[r2SCAN meta-GGA] monoclinic Hf₂WMoN₄ (C2/m, No. 12), at p = 1.5 GPa: mean atomic volume = 10.8 Å³ per atom
[DFT (PBE)] cubic WAl₂ (Fm-3m, No. 225), lattice parameters set to TaAl₂ values: ⟨dNN⟩ = 2.713 Å, mean distance between the tungsten site and the 8 closest atoms = 2.713 Å
[DFT (PBEsol)] orthorhombic In₂GaP₂As (Imm2, No. 44): electron band mass = 0.04 m_e
[DFT (PBEsol)] orthorhombic KNaFeF₄ (Amm2, No. 38): total magnetic moment per atom = 0.00 Bohr magnetons per atom
[PET-OMat-S (machine-learned potential)] tetragonal TiTaNbCo₉ (P4mm, No. 99), (001) plane strained biaxially by +2%: mean atomic volume = 12.1 Å³ per atom
[PET-MAD-S 1.6 (machine-learned potential)] orthorhombic WMo (Cmmm, No. 65): mean atomic volume = 15.9 Å³ per atom
[r2SCAN meta-GGA] In2AlAs3 (I-4m2): mean atomic volume = 26.5 Å³ per atom
[DFT (PBE)] cubic HfSiO₄ (hafnium silicate) (F-43m, No. 216): formation energy per atom = -3.06 eV per atom; vs lab value: HfSiO4 (I41/amd): formation enthalpy -2050 kJ/mol (powder, 298 K, drop solution calorimetry)
[PET-OMat-S (machine-learned potential)] monoclinic Pt₅Ni₃Ge₂Si₆ (Pm, No. 6): bulk modulus K = 159 GPa
[HSE03] tetragonal In₂Te₅ (diindium pentatelluride) (I4/m, No. 87): calculated minimum direct energy gap = 1.287 eV
[HSE06@PBE] Cs2Pb2Cl3Br3 (Pmmm), +1.6% uniaxial strain along [010]: calculated band-gap energy = 2.07 eV; vs lab value: unstrained CsPbBr1.5Cl1.5 (alloy, Pnma): band gap 2.6 eV (diffuse reflectance)
[r²SCAN+rVV10] rhombohedral GaAlO₃ (R3m, No. 160), ε_[1-100] = -1%, uniaxial: calculated band-gap energy = 2.46 eV; vs lab value: GaAlO3 (alloy, R-3c): band gap 6.45 eV (film, XPS energy-loss onset)
[DFT (PBEsol)] rhombohedral YAlO₃ (yttrium orthoaluminate) (R-3c, No. 167), (0001) plane strained biaxially by +0.75% (remark: without LO-TO splitting): highest optical phonon frequency at Γ = 749 cm-1
[Stillinger-Weber (force field)] HgZn2S2Se (Imm2): bulk modulus K = 73 GPa
[DFT (PBEsol)] Fe3P (I-4): calculated band-gap energy = 0.00 eV
[rVV10] monoclinic WMo₃O₁₂ (Pm, No. 6), (001) plane strained biaxially by +1.2%: mean atomic volume = 13.0 Å³ per atom
[DFT (PBE)] orthorhombic MgHfZr₂ (Pmm2, No. 25), at p = 8 GPa: electronic density of states near the Fermi level (within about 0.2 eV) = 1.032 states/eV per atom
[PBE+rVV10L] MnTiAsSb (P3m1): electronic density of states near the Fermi level (within about 0.2 eV) = 0.693 states/eV per atom, avg. Fermi velocity vF = 3.099 10⁵ m/s, spin polarization ratio near the Fermi energy = 8.66 %, highest spin moment of any atom = 3.090 μ_B
[EAM (force field)] cubic Mo₃Ti (Pm-3n, No. 223): mean atomic volume = 16.4 Å³ per atom
[WC] wurtzite CuI (P63mc): mean atomic volume = 26.7 Å³ per atom; vs lab value: volume 28.51 Å³/atom (diffraction)
[MEAM (force field)] orthorhombic Fe₃Co (Cmmm, No. 65), ε_[010] = -3%, uniaxial: ΔE vs. the undeformed cell = 6.724 meV atom⁻¹, uniaxial normal stress (compression negative) = -5.846 GPa
[DFT (PBEsol)] TiNiGeSi (Pm), +0.8% biaxial strain in the (001) plane: lattice constant a = 5.990 Å, unit-cell parameter b = 2.907 Å, unit-cell parameter c = 6.454 Å, volumetric mass density = 6.129 g/cm³, ⟨dNN⟩ = 2.420 Å, minimum first-shell distance around Ti = 2.573 Å
[HSEsol] ScYN2 (P3m1), on the lattice of ScInN2: calculated band-gap energy = 3.91 eV
[HSE03] FeI₂ (iron(II) iodide), isolated sheet, +1.2% equibiaxial in-plane strain: highest spin moment of any atom = 3.585 μ_B
[DFT (PBEsol)] orthorhombic WMoO₆ (Cmm2, No. 35), ε_[001] = +3%, uniaxial (remark: doubtful): electron band mass = 0.33 m_e
[r2SCAN meta-GGA] orthorhombic Sr₂CuFe₂O₅ (Immm, No. 71): highest spin moment of any atom = 3.580 μ_B
[DFT (PBEsol)] Sn₂PNCl₂, isolated sheet: formation energy per atom = -0.23 eV per atom
[PBE+D3(BJ)] orthorhombic AlB₅As₆ (Amm2, No. 38): mean atomic volume = 18.8 Å³ per atom
[DFT (PBEsol)] orthorhombic Mg₄SSeTe₂ (Amm2, No. 38): formation energy per atom = -1.03 eV per atom
[PBE+D3] tetragonal Sb₂S₂Te (I4/mmm, No. 139) (remark: doubtful: it includes the strain energy of another functional's geometry): formation energy per atom = -0.03 eV per atom
[RPBE] Fe2RuPd (Pmmm), on the lattice of Fe2CoPd: electronic density of states near the Fermi level (within about 0.2 eV) = 1.095 states/eV per atom, avg. Fermi velocity vF = 2.695 10⁵ m/s, spin polarization ratio near the Fermi energy = -14.95 %, highest spin moment of any atom = 2.341 μ_B
[DFT-LDA] Cr2S3 (R-3), +2.4% uniaxial strain along [0001]: calculated band-gap energy = 0.00 eV; vs lab value: unstrained Cr2S3 (R-3): band gap 0.98 eV (powder, UV-Vis absorption)